gamma-LiAlO2: calculated and measured properties

Lattice thermal conductivity at 300 K. Calculations give 17.99 W/(m K) with PET-MAD-S 1.6 (machine-learned potential), 16.68 W/(m K) with PBEsol, 18.66 W/(m K) with Boltzmann equation in r²SCAN and 18.98 W/(m K) with r2SCAN. Experiment gives 13.5 W/(m K) (thermal conductivity, 300 K, experimental value quoted from Ortiz et al.).

Lattice constant c. Calculations give 6.233 Å with HSE06, 6.244 Å with LAK, 6.168 Å with LDA, 6.244 Å with r2SCAN, 6.364 Å with RPBE, 6.279 Å with AM05, 6.259 Å with revPBE+D3, 6.298 Å with PBE, 6.248 Å with PBE+D3, 6.234 Å with PBE0, 6.355 Å with revPBE, 6.275 Å with optB88-vdW, 6.282 Å with optB86b-vdW and 6.306 Å with vdW-DF-cx. In the lab it is 6.268 Å and 6.267 Å (γ).

Lattice constant a. Calculations give 5.101 Å with HSE06+D3, 5.143 Å with revPBE+D3, 5.221 Å with PBE, 5.192 Å with optB88-vdW, 5.27 Å with revPBE, 5.16 Å with r2SCAN, 5.259 Å with BLYP, 5.168 Å with PBE0, 5.173 Å with PBEsol, 5.102 Å with LDA, 5.131 Å with r²SCAN0, 5.169 Å with HSE06, 5.186 Å with optB86b-vdW and 5.147 Å with r²SCANh. Measurements give 5.168 Å (single crystal, 298 K, single-crystal neutron diffraction).